Calculated properties

1. LuHTeSe [Pm, no. 6]: PET-MAD-S 1.6+D3(BJ) (machine-learned potential) ΔEf -1.07 eV per atom
2. wurtzite GaP, at 2 GPa: RS-DDH theoretical min. direct gap 2.160 eV; vs measured: GaP (P63mc): band gap 2.19 eV (nanostructure, film, 10 K, photoluminescence excitation)
3. Al2B2AsP3 [Pm]: DFT-PBEsol (remark: doubtful) ε(0) 11.7
4. Al2S2Te [I41md]: PET-MAD-S 1.6 (machine-learned potential) (remark: without LO-TO splitting) highest Γ-point phonon frequency 481 1/cm
5. In₂BP₂Sb [P3m1, no. 156]: MS-B86bl average volume per atom 23.9 Å^3/atom
6. RuPt₅ [Cmmm, no. 65]: DFT-PBEsol lowest optical-branch frequency at the BZ center (negative for an imaginary mode) 102.8 1/cm
7. Ti₃CrN₄ [Pm-3m, no. 221]: BEEF-vdW ΔEf -1.35 eV per atom
8. CuCNTe [P63mc]: PBEsol+D3 C33 157.1 GPa, C44 5.41 GPa, VRH Poisson's ratio 0.390, polycrystalline longitudinal sound velocity 3.928 km/s, polycrystalline transverse sound velocity 1.669 km/s, Debye temperature ΘD from the average sound velocity 197.8 K
9. Na₂PtSe₂ [Cmc2₁, no. 36], +2.4% strain along [010], no Poisson relaxation: DFT-HSE06 lowest optical-branch frequency at the BZ center (negative for an imaginary mode) 17.57 1/cm
10. Ti2V2Ru [R-3m]: MACE-MPA-0 (machine-learned potential) C44 30.56 GPa, VRH Poisson's ratio 0.378, polycrystalline longitudinal sound velocity 5.398 km/s, polycrystalline transverse sound velocity 2.388 km/s, Debye temperature ΘD from the average sound velocity 327.8 K
11. VO₂F [Imma, no. 74]: DFT-HSE06 theoretical min. direct gap 1.418 eV
12. Mn5Hg2S6Se [Imm2]: PET-OMat-S (machine-learned potential) (remark: not the ground state) lowest optical-branch frequency at the BZ center (negative for an imaginary mode) 17.88 1/cm